AgAlS2 (P3m1), under uniaxial strain of +0.5% in the [11-20] direction by r2SCAN meta-GGA → V/N 18.3 Å3/atom; vs observed: unstrained AgAlS2 (P3m1): volume 18.14 Å³/atom (diffraction)
AlGeNO2 (Imma) by TM → V/N 9.4 Å3/atom
CsNa2AsO4 (I-42m) by DFT (PBEsol) → V/N 16.8 Å3/atom
C22H12Te4 (P-1) by HSE06+D3(BJ) (remark: doubtful: the cell isn't fully relaxed) → V/N 12.4 Å3/atom
rock-salt GaN (Fm-3m) by PET-OMat-S (machine-learned potential) → V/N 9.8 Å3/atom; vs observed: GaN (P63mc): volume 11.52 Å³/atom (diffraction)
KHSeO3 (P-1) by r2SCAN meta-GGA → V/N 14.1 Å3/atom
hexagonal CdSe, under uniaxial strain of -2.4% in the [1-100] direction by Stillinger-Weber (force field) → V/N 27.3 Å3/atom; vs observed: unstrained CdSe (P63mc): volume 28.05 Å³/atom (diffraction)
ordered Si0.5Sn0.5 (P63mc) by r2SCAN meta-GGA → V/N 27.2 Å3/atom
Sc2PbZrO6 (R3) by r2SCAN meta-GGA → V/N 13.1 Å3/atom
Au2AgIn2Sn (R3m), -1.2% biaxial strain in the (0001) plane by PET-MAD-S 1.6 (machine-learned potential) → V/N 22.8 Å3/atom
GaAlBAs2P (P1) by DFT (PBEsol) (remark: doubtful: it relaxed to a cell whose proportions differ from the given one's by over 8%) → V/N 18.6 Å3/atom
L12 Fe3Ga (Pm-3m) by r2SCAN+rVV10 → V/N 11.9 Å3/atom; vs observed: volume 12.45 Å³/atom (diffraction)
Be2Si2P3As (P1), 58% unlike-species pairs, P1 ordering by DFT (PBEsol) → V/N 17.1 Å3/atom
C6H4ClNO2 (P1), at a pressure of 4 GPa by DFT-LDA → V/N 8.6 Å3/atom; vs observed: C6H4ClNO2 (P1) at ambient pressure: volume 11.08 Å³/atom (90 K, diffraction)
Mg4IrPdIn2 (P-6m2) by HSE06 hybrid DFT → V/N 19.6 Å3/atom
MgPb3SnTe5 (R-3m), 14% unlike-species pairs, R3m ordering by DFT (PBEsol) → V/N 31.5 Å3/atom